DFT results

When vacancy-ordered double perovskite Rb2SeBr6 (Fm-3m) (at 8 GPa) is calculated with r2SCAN0, the calculated band gap is 2.65 eV.
We ran r2SCAN-L on LaP2 (No. 225) and found that its V/N is 26.6 Å³ per atom. In experiments on LaP2 (Cc), the volume is 22.77 Å³/atom (diffraction).
When Fe4MnGa5 (No. 123) is calculated with PBEsol+DMFT, the largest local d moment surviving at long times in the paramagnet is 2.311 μB and the largest instantaneous d-shell magnetic moment is 2.809 μB.
When Ni4AgSe8 (No. 216) is calculated with DFT-PBEsol, the formation energy is -0.24 eV/atom.
We ran HSE06+D3 on SnGeSSe3 (P21/m) and found that its V/N is 24.3 Å³ per atom.
We ran DFT (r2SCAN) on Rb2LiAuH6 (No. 139) and found that its C33 is 26.60 GPa, its C44 is 12.87 GPa, its ν (Hill average) is 0.199, its polycrystalline longitudinal sound velocity is 2.795 km s⁻¹, its S-wave velocity of the polycrystalline material is 1.714 km s⁻¹ and its Debye temperature Θ_D from the average sound velocity is 223.5 K.
When MoFe5 (No. 189) is calculated with EAM (force field), the C11 is 76.65 GPa, the C12 is 222.6 GPa, the C13 is 51.93 GPa, the C33 is 202.0 GPa and the C44 is 15.31 GPa.
When BaSrZr2O6 (R3m) is calculated with HISS+SOC, the calculated lowest direct band-gap energy E_dir is 5.677 eV.
We ran LAK on YSc2InC (No. 123) and found that its average DOS within approximately ±0.2 eV of the Fermi level is 0.127 states/eV per atom.
When LaYO3 (No. 221) is calculated with RS-DDH (remark: doubtful: the result may have an error that comes from the set-up or the analysis), the median optical transition energy is 7.794 eV.
When GeSi12C (R3m) (+1% biaxial strain in the (0001) plane) is calculated with DFT (r2SCAN), the V/N is 19.2 Å³ per atom.
We ran hybrid DFT (HSE06) on Ni2RuAl4 (No. 160) (remark: doubtful: the average over energy may be far from the value at the Fermi level itself, and can even change the other way) and found that its average DOS within approximately ±0.2 eV of the Fermi level is 0.386 states/eV per atom.
When MnFe2PtNi2 (No. 99) ((001) biaxial strain, ε = +2%) is calculated with MACE-MPA-0 (machine-learned potential), the V/N is 12.9 Å³ per atom.
When CrWF6 (No. 148) is calculated with PET-OMat-S (machine-learned potential), the V/N is 15.4 Å³ per atom.
We ran MACE-MPA-0 (machine-learned potential) on Rh5Co (P-3m1) (-0.5% biaxial strain in the (0001) plane) and found that its elastic strain energy is 1.268 meV/atom and its mean in-plane normal stress in the tension-positive convention is -2.975 GPa.
When Fe4Pd4Ni (I4/mmm) is calculated with EAM (force field), the wavenumber of the lowest-lying optical phonon at the Brillouin zone centre (negative if imaginary) is 100.3 cm^-1.